[r2SCAN] fcc iridium, +5.4% shear strain between [001] and [110]: electron-phonon coupling constant λ = 0.481, electrons' mean free path at 300 K = 7.631 nm [observed: unstrained Ir (Fm-3m): electron–phonon coupling constant 0.34 (by McMillan's formula, from Tc and Debye temperature with mu* = 0.13)]
[PBEsol] L12 Pt3Y (space group Pm-3m): electron-phonon coupling constant λ = 0.280, electrons' mean free path at 300 K = 10.76 nm
[r2SCAN] bcc molybdenum, +3% shear strain between [001] and [110]: electron-phonon coupling constant λ = 0.422, electrons' mean free path at 300 K = 13.16 nm [observed: Mo (bcc, Im-3m): electron–phonon coupling constant 0.41 (by McMillan's formula, Coulomb pseudopotential taken as 0.13)]
[r2SCAN] B1 scandium monosulphide: electron-phonon coupling constant λ = 0.914, electrons' mean free path at 300 K = 2.607 nm [observed: electron–phonon coupling constant 0.61 (rocksalt, ceramic, by McMillan's formula, specific heat with McMillan formula)]
[PBEsol] face-centered cubic platinum: electron-phonon coupling constant λ = 0.549, electrons' mean free path at 300 K = 5.828 nm [observed: electron–phonon coupling constant 0.6 (empirical, from tunnelling, Tc and specific heat)]
[PBEsol] cubic yttrium hexaboride (space group No. 221), at 5 GPa: electron-phonon coupling constant λ = 1.163 [observed: YB6 (hexaboride, Pm-3m) at ambient pressure: electron–phonon coupling constant 0.9 (single crystal, tunnelling, tunneling spectroscopy)]
[r2SCAN] NaIn (space group Fd-3m): electron-phonon coupling constant λ = 0.232, electrons' mean free path at 300 K = 18.07 nm
[PBEsol] L12 YIn₃, at 8 GPa (remark: doubtful): electron-phonon coupling constant λ = 0.378